Simulation summary

Task: estimate the GGA-PBEsol result for NbVC2 (#187) (same cell size and shape as TaNbC2).
Answer: N(E) within ~0.2 eV of E_F 0.660 states/eV per atom, average electron speed at the Fermi level 3.899 10⁵ m/s, orientationally averaged unscreened plasma frequency 4.897 eV, free-carrier plasma energy in the ab plane 4.264 eV, ω_p ∥ c 5.965 eV and ρ_0λ averaged over transport directions 8.839 10⁻¹⁶ Ω m²

Task: estimate the rev-vdW-DF2 result for SnMoS2Te2 (#187) (pressure: 4.5 GPa).
Answer: relative volume change -7.988 %

Q: What does GGA-PBEsol give for MoHfO5 (#107) (remark: doubtful: it includes the strain energy of another functional's geometry)?
A: The formation enthalpy is -2.53 eV/atom.

Task: estimate the GGA-PBEsol result for Zn4ScNaAs4 (#10).
Answer: formation enthalpy -0.46 eV/atom

Q: What does LDA give for MnPdTe2Se2 (#10)?
A: The N(E) within ~0.2 eV of E_F is 0.557 states/eV per atom, the spin polarization ratio near the Fermi energy is -30.67 % and the largest on-site spin moment is 2.502 Bohr magnetons.

Task: estimate the vdW-DF-C09 result for ordered PbS0.25Se0.75 (#25) (remark: doubtful).
Answer: lowest zone-center optical phonon frequency (negative if imaginary) 26.21 cm-1

Task: estimate the SCAN result for TiSi3O8 (#65) ((100) in-plane biaxial strain of -2.4%, no out-of-plane cell relaxation).
Answer: calculated direct band gap 2.462 eV

Task: estimate the GGA-PBE result for Ti4LaCa2NaO12 (#111) ((100) in-plane biaxial strain of +1.6%).
Answer: harmonic average of the effective mass of holes over crystal directions 1.847 mₑ, energy difference ΔE with respect to the unstrained lattice 6.225 meV per atom and direction-averaged in-plane stress σ_ip (positive for tension) 5.202 GPa

In the lab, PbSr2O4 (Pbam) shows an optical gap of 1.75 eV (roughly, at room temperature, by diffuse reflectance, on a powder).
Q: What does HSE06@PBE give for PbSr2O4 (#139) (pressure: 4 GPa)?
A: The calculated direct band gap is 3.193 eV.

Q: What does HSE06 give for AlInScN3 (#164)?
A: The calculated E_g is 2.13 eV.

Task: estimate the LAK result for zinc-blende AlP (under uniaxial strain of +1.5% in the [001] direction).
Answer: energy difference ΔE with respect to the unstrained lattice 1.511 meV per atom and applied uniaxial stress (σ > 0 for tension) 1.585 GPa

Q: What does GGA-PBEsol give for Ni2Pt3Fe (#10) ((001) in-plane biaxial strain of +1.6%)?
A: The net spin moment is 0.86 μ_B/atom.

Q: What does LDA give for CSi3 (#166)?
A: The N(E) within ~0.2 eV of E_F is 0.390 states/eV per atom and the average electron speed at the Fermi level is 6.953 10⁵ m/s.

Task: estimate the r²SCAN result for TaNb2TiC4 (#10) ((010) in-plane biaxial strain of +1.6%, no out-of-plane cell relaxation).
Answer: N(E) within ~0.2 eV of E_F 0.338 states/eV per atom, energy difference ΔE with respect to the unstrained lattice 12.47 meV per atom and direction-averaged in-plane stress σ_ip (positive for tension) 11.12 GPa

Q: What does PBE+U give for Cr5Li7O12 (#12)?
A: The largest on-site spin moment is 2.950 Bohr magnetons.

Q: What does HSE06 give for InAl2P2Sb (P3m1)?
A: The calculated E_g is 1.28 eV.